Computed values

Mg2ZrTiO6 (P4/mmm)
functional: r2SCAN
cell volume per atom: 12 A^3/atom

CuCNS (P63mc), uniaxial strain ε = -1.5% along [11-20]
functional: r2SCAN
cell volume per atom: 17 A^3/atom
experiment: unstrained CuCNS (Pbca): volume 16.53 Å³/atom (diffraction)

InAl7N2P6 (Pmm2), -1.2% uniaxial strain along [010]
functional: r²SCAN-L
cell volume per atom: 18 A^3/atom

Sc3VCo4 (P4/mmm)
functional: PBEsol
cell volume per atom: 14 A^3/atom